Simulation summary

Formula	Symmetry	System	Method	Remark	Result	measured
ZrS	P4/nmm	-	PBEsol	-	basal-plane resistivity due to electron-phonon scattering at 300 K 30.20 uOhm cm; phonon-limited electrical resistivity ρc at 300 K 105.9 uOhm cm; EPC constant λ 1.444; mean free path of electrons at 300 K 2.636 nm	-
rock-salt InTe	-	-1% (111) biaxial strain	r2SCAN	-	basal-plane resistivity due to electron-phonon scattering at 300 K 23.84 uOhm cm; phonon-limited electrical resistivity ρc at 300 K 22.94 uOhm cm; EPC constant λ 0.774; mean free path of electrons at 300 K 5.475 nm	unstrained InTe (Fm-3m): electron–phonon coupling constant 0.78 (polycrystal, by McMillan's formula, McMillan equation from Tc and calorimetric Debye temperature)
LaAlGe	I41md	+3.6% (001) biaxial strain	PBEsol	doubtful	basal-plane resistivity due to electron-phonon scattering at 300 K 43.94 uOhm cm; phonon-limited electrical resistivity ρc at 300 K 76.65 uOhm cm; EPC constant λ 0.154; mean free path of electrons at 300 K 12.49 nm	unstrained LaAlGe (body-centred tetragonal, LaPtSi type, I41md): resistivity 68 μΩ cm (single crystal, 300 K)
Ag	Fm-3m	-1.5% (001) biaxial strain	PBEsol	-	basal-plane resistivity due to electron-phonon scattering at 300 K 1.596 uOhm cm; phonon-limited electrical resistivity ρc at 300 K 1.606 uOhm cm; EPC constant λ 0.119; mean free path of electrons at 300 K 53.73 nm	unstrained Ag (Fm-3m): resistivity 1.6 μΩ cm (bulk), electron–phonon coupling constant 0.11 (tunnelling); unstrained Ag (fcc, Fm-3m): resistivity 1.63 μΩ cm
Cu	Fm-3m	+2.25% biaxial strain in the (001) plane	PBEsol	-	basal-plane resistivity due to electron-phonon scattering at 300 K 1.721 uOhm cm; phonon-limited electrical resistivity ρc at 300 K 1.751 uOhm cm; EPC constant λ 0.123; mean free path of electrons at 300 K 39.14 nm	unstrained Cu (Fm-3m): electron–phonon coupling constant 0.08 (femtosecond pump-probe reflectivity); unstrained Cu (fcc, Fm-3m): resistivity 1.7 μΩ cm (293 K)
TaTiAl2	P4/mmm	superlattice with a 1 + 1 repeat	r2SCAN	-	basal-plane resistivity due to electron-phonon scattering at 300 K 13.77 uOhm cm; phonon-limited electrical resistivity ρc at 300 K 15.99 uOhm cm; EPC constant λ 0.350; mean free path of electrons at 300 K 8.116 nm	-
rutile RuO2	-	-	PBEsol	-	basal-plane resistivity due to electron-phonon scattering at 300 K 39.18 uOhm cm; phonon-limited electrical resistivity ρc at 300 K 40.54 uOhm cm; EPC constant λ 0.929; mean free path of electrons at 300 K 4.365 nm	resistivity 36.1 μΩ cm (single crystal, 300 K), resistivity 36 μΩ cm (along c, 295 K, AC four-probe)
Ti3W3Al2	R32	-	PBEsol	doubtful	basal-plane resistivity due to electron-phonon scattering at 300 K 161.8 uOhm cm; phonon-limited electrical resistivity ρc at 300 K 173.4 uOhm cm; EPC constant λ 1.176; mean free path of electrons at 300 K 1.031 nm	-
NbWGe4	P4/mmm	-	PBEsol	-	basal-plane resistivity due to electron-phonon scattering at 300 K 14.80 uOhm cm; phonon-limited electrical resistivity ρc at 300 K 39.51 uOhm cm; EPC constant λ 0.225; mean free path of electrons at 300 K 10.88 nm	-
B11 TiAg	-	-	r2SCAN	-	basal-plane resistivity due to electron-phonon scattering at 300 K 8.201 uOhm cm; mean free path of electrons at 300 K 20.94 nm	-
AlB2-type HfB2	P6/mmm	at 10 GPa	PBEsol	doubtful	basal-plane resistivity due to electron-phonon scattering at 300 K 3.840 uOhm cm; phonon-limited electrical resistivity ρc at 300 K 4.779 uOhm cm	HfB2 (P6/mmm) at ambient pressure: resistivity 8.8 μΩ cm (293 K); HfB2 (hexagonal, P6/mmm) at ambient pressure: resistivity 9 μΩ cm
WHfC2	P-6m2	-	PBEsol	-	basal-plane resistivity due to electron-phonon scattering at 300 K 14.76 uOhm cm; phonon-limited electrical resistivity ρc at 300 K 8.635 uOhm cm; EPC constant λ 0.451; mean free path of electrons at 300 K 10.56 nm	-
AgAl3	I4/mmm	-	PBEsol	-	basal-plane resistivity due to electron-phonon scattering at 300 K 6.200 uOhm cm; phonon-limited electrical resistivity ρc at 300 K 6.799 uOhm cm; EPC constant λ 0.539; mean free path of electrons at 300 K 10.96 nm	-
MoRu3	P-6m2	-	r2SCAN	-	basal-plane resistivity due to electron-phonon scattering at 300 K 16.21 uOhm cm; phonon-limited electrical resistivity ρc at 300 K 22.85 uOhm cm; EPC constant λ 0.817; mean free path of electrons at 300 K 4.023 nm	-
ε-ZrH2	I4/mmm	-	PBEsol	-	basal-plane resistivity due to electron-phonon scattering at 300 K 12.88 uOhm cm; phonon-limited electrical resistivity ρc at 300 K 12.26 uOhm cm; EPC constant λ 0.185; mean free path of electrons at 300 K 16.53 nm	-
MAX-phase Nb2CGa	-	-	PBEsol	-	basal-plane resistivity due to electron-phonon scattering at 300 K 16.87 uOhm cm; phonon-limited electrical resistivity ρc at 300 K 42.05 uOhm cm; EPC constant λ 0.381; mean free path of electrons at 300 K 6.761 nm	-
Pt2Ga3	P-3m1	under biaxial strain of +1.5% in the (0001) plane, other dimensions fixed	PBEsol	-	basal-plane resistivity due to electron-phonon scattering at 300 K 15.15 uOhm cm; phonon-limited electrical resistivity ρc at 300 K 27.67 uOhm cm; EPC constant λ 0.395; mean free path of electrons at 300 K 10.36 nm	-
B32 LiAl	-	uniaxial [111] strain of +3%, laterally clamped	r2SCAN	-	basal-plane resistivity due to electron-phonon scattering at 300 K 36.27 uOhm cm; phonon-limited electrical resistivity ρc at 300 K 28.04 uOhm cm; EPC constant λ 0.235; mean free path of electrons at 300 K 16.75 nm	unstrained LiAl (NaTl type, Fd-3m): resistivity 10 μΩ cm (approximate value)
WC-type VN	P-6m2	-	r2SCAN	doubtful	basal-plane resistivity due to electron-phonon scattering at 300 K 19.22 uOhm cm; phonon-limited electrical resistivity ρc at 300 K 21.34 uOhm cm; EPC constant λ 0.055; mean free path of electrons at 300 K 38.51 nm	VN (Fm-3m): resistivity 85 μΩ cm (295 K, handbook value), electron–phonon coupling constant 0.54 (by McMillan's formula, Coulomb parameter 0.11); VN (fcc, Fm-3m): resistivity 85 μΩ cm
Ta2NbN3	P-62m	-	PBEsol	-	basal-plane resistivity due to electron-phonon scattering at 300 K 13.08 uOhm cm; phonon-limited electrical resistivity ρc at 300 K 13.16 uOhm cm; EPC constant λ 0.129; mean free path of electrons at 300 K 28.36 nm	-
MoP	P-6m2	at 2 GPa	PBEsol	-	basal-plane resistivity due to electron-phonon scattering at 300 K 11.16 uOhm cm; phonon-limited electrical resistivity ρc at 300 K 8.065 uOhm cm; EPC constant λ 0.264; mean free path of electrons at 300 K 11.52 nm	-
Ti2AlN MAX phase	-	+1.2% (0001) biaxial strain	PBEsol	-	basal-plane resistivity due to electron-phonon scattering at 300 K 16.96 uOhm cm; phonon-limited electrical resistivity ρc at 300 K 22.52 uOhm cm; EPC constant λ 0.266; mean free path of electrons at 300 K 8.453 nm	unstrained Ti2AlN (MAX phase, P63/mmc): resistivity 35.002 μΩ cm (polycrystal, conductivity of a pellet); unstrained Ti2AlN (P63/mmc): resistivity 39 μΩ cm (295 K)
LaAl2Ge2	P-3m1	-	PBEsol	-	basal-plane resistivity due to electron-phonon scattering at 300 K 15.80 uOhm cm; phonon-limited electrical resistivity ρc at 300 K 85.63 uOhm cm; EPC constant λ 0.339; mean free path of electrons at 300 K 8.277 nm	-
TaSi3C4	P3m1	-	PBEsol	doubtful	basal-plane resistivity due to electron-phonon scattering at 300 K 164.2 uOhm cm; phonon-limited electrical resistivity ρc at 300 K 953.5 uOhm cm; EPC constant λ 0.917; mean free path of electrons at 300 K 1.373 nm	-
TiMoGe4	P4/mmm	-	PBEsol	-	basal-plane resistivity due to electron-phonon scattering at 300 K 17.92 uOhm cm; phonon-limited electrical resistivity ρc at 300 K 28.25 uOhm cm; EPC constant λ 0.323; mean free path of electrons at 300 K 8.534 nm	-
NbVN2	P-6m2	-	PBEsol	-	basal-plane resistivity due to electron-phonon scattering at 300 K 19.70 uOhm cm; phonon-limited electrical resistivity ρc at 300 K 19.47 uOhm cm; EPC constant λ 0.210; mean free path of electrons at 300 K 10.72 nm	-
BV2	P-3m1	at the lattice parameters of CV2	r2SCAN	-	basal-plane resistivity due to electron-phonon scattering at 300 K 15.79 uOhm cm; phonon-limited electrical resistivity ρc at 300 K 36.10 uOhm cm; EPC constant λ 0.438; mean free path of electrons at 300 K 4.732 nm	-
cubic TiC	-	under biaxial strain of +2.4% in the (001) plane, other dimensions fixed	PBEsol	-	basal-plane resistivity due to electron-phonon scattering at 300 K 16.03 uOhm cm; phonon-limited electrical resistivity ρc at 300 K 14.84 uOhm cm; EPC constant λ 0.225; mean free path of electrons at 300 K 17.73 nm	unstrained TiC (NaCl type, Fm-3m): resistivity 52 μΩ cm (298 K)
EuGe2-type CaSi2	-	-	PBEsol	-	basal-plane resistivity due to electron-phonon scattering at 300 K 18.45 uOhm cm; phonon-limited electrical resistivity ρc at 300 K 32.35 uOhm cm; EPC constant λ 0.221; mean free path of electrons at 300 K 16.21 nm	CaSi2 (3-layer polytype, R-3m): resistivity 33.2 μΩ cm (polycrystal, 273 K); CaSi2 (6-layer polytype, R-3m): resistivity 63 μΩ cm (single crystal, 295 K)
Y2C	R-3m	-	PBEsol	-	basal-plane resistivity due to electron-phonon scattering at 300 K 39.18 uOhm cm; phonon-limited electrical resistivity ρc at 300 K 104.7 uOhm cm; EPC constant λ 0.285; mean free path of electrons at 300 K 4.121 nm	resistivity 217 μΩ cm (polycrystal, 300 K), resistivity 446 μΩ cm (293 K)
AuIn2	Fm-3m	+0.5% [001] uniaxial strain	PBEsol	-	basal-plane resistivity due to electron-phonon scattering at 300 K 7.839 uOhm cm; phonon-limited electrical resistivity ρc at 300 K 7.701 uOhm cm; EPC constant λ 0.393; mean free path of electrons at 300 K 15.29 nm	unstrained AuIn2 (Fm-3m): resistivity 8 μΩ cm (295 K, quoted from Jan et al.), resistivity 6.3 μΩ cm (273 K)
PtAg	P4/mmm	-	PBEsol	-	basal-plane resistivity due to electron-phonon scattering at 300 K 5.840 uOhm cm; phonon-limited electrical resistivity ρc at 300 K 8.560 uOhm cm; EPC constant λ 0.295; mean free path of electrons at 300 K 16.58 nm	-